Calculated properties

ordered MgSe0.5S0.5 (P-4m2), m/n superlattice, m = 4, n = 4; LAK; mean atomic volume 24.5 Å^3/atom
Ni8Sn (I4/mmm), -1.5% biaxial strain in the (001) plane; HSE06 (remark: doubtful: it relaxed to a cell whose proportions differ from the given one's by over 8%); mean atomic volume 11.8 Å^3/atom
Ba2AuAgAs2 (Amm2); HSEsol; mean atomic volume 26.7 Å^3/atom
KAlSbH (R3m), (0001) in-plane biaxial strain of +1%; PET-OMat-S (machine-learned potential); mean atomic volume 27.2 Å^3/atom
Ni2PbO4 (Fd-3m); PBEsol (remark: doubtful); mean atomic volume 11.6 Å^3/atom
Sn5PbO8 (P-1); r²SCAN+rVV10; mean atomic volume 16.7 Å^3/atom
MoCoNi2Al2 (I4/mmm); PBEsol; mean atomic volume 11.9 Å^3/atom
SiSSe (C2/m); r²SCAN+D3(BJ); mean atomic volume 26.2 Å^3/atom
Ga2AlAsSb2 (P3m1), +0.75% uniaxial strain parallel to [0001]; LAK; mean atomic volume 28.6 Å^3/atom
Pt5S3Se5Te2 (P3m1), at 8 GPa; optB86b-vdW; mean atomic volume 18.6 Å^3/atom
FeCoPd2P2 (P-4m2); r2SCAN; mean atomic volume 12.5 Å^3/atom
ZnS2C2O6F6 (R-3); SevenNet-0+D3(BJ) (machine-learned potential); mean atomic volume 13.1 Å^3/atom
TiZrCrRu (P4mm); MACE-MPA-0 (machine-learned potential); mean atomic volume 15.8 Å^3/atom
Au4Sc (I4/m); optPBE-vdW; mean atomic volume 18.4 Å^3/atom
K6B2As3P (P1); PBEsol; mean atomic volume 29.7 Å^3/atom
BaCa2Br6 (P-31m); LDA; mean atomic volume 33.8 Å^3/atom
MgZrN2 (R-3m), -1% biaxial strain in the (0001) plane; MACE-MPA-0+D3(BJ) (machine-learned potential); mean atomic volume 11.1 Å^3/atom
CuMgZnAlS4 (I-4); PET-MAD-S 1.6 (machine-learned potential); mean atomic volume 19.7 Å^3/atom
YTaN2O (Ima2); SevenNet-0 (machine-learned potential); mean atomic volume 12.6 Å^3/atom
NbAuAl2 (P4/mmm), (100) in-plane biaxial strain of +1%; r2SCAN; mean atomic volume 16.3 Å^3/atom
Na2ZnSiS2Se2 (Fmm2), +2.4% biaxial strain in the (010) plane; PET-OMAD-S (machine-learned potential); mean atomic volume 24.9 Å^3/atom
AgSe (C2/m); r²SCAN+rVV10; mean atomic volume 21.2 Å^3/atom
SiO2 (silicon(IV) oxide) (P6322); rigid-ion Morse (force field) (remark: doubtful); mean atomic volume 17.0 Å^3/atom; vs measured: SiO2 (P3121): volume = 12.56 Å³/atom (diffraction)
Nb2WCN2 (Amm2); optB88-vdW; mean atomic volume 10.9 Å^3/atom